Computed values

crystal, space group, case, theory, result, experiment
Hf2GeN4, I-42d, -, r2SCAN, lattice constant a 7.339 Å; lattice constant c 6.621 Å; density 9.046 g/cm³; mean distance to the nearest neighbour 1.916 Å; shortest distance from N to its first shell of neighbours 1.856 Å; longest distance from N to its first shell of neighbours 2.177 Å, -
Zr4P2Se3S, Pm, -1.5% uniaxial strain along [100], r2SCAN+D3(BJ), lattice constant a 6.336 Å; lattice constant b 3.730 Å; lattice constant c 9.420 Å; density 5.315 g/cm³; mean distance to the nearest neighbour 2.617 Å; shortest distance from P to its first shell of neighbours 2.614 Å, -
beta-oxalic acid (C2H2O4), -, at 2 GPa, r2SCAN+D3(BJ), lattice constant a 5.228 Å; lattice constant b 5.620 Å; lattice constant c 5.166 Å; density 2.219 g/cm³; mean distance to the nearest neighbour 1.119 Å; shortest distance from O to its first shell of neighbours 1.015 Å, "C2H2O4 (P21/c): a = 5.327, b = 6.013, c = 5.446 Å (single crystal, 298 K, single-crystal X-ray diffraction, on the paper's own axes)"
BaLa2O4, Cmcm, -, HSE06, lattice constant a 3.623 Å; lattice constant b 12.00 Å; lattice constant c 11.79 Å; density 6.209 g/cm³; mean distance to the nearest neighbour 2.435 Å, -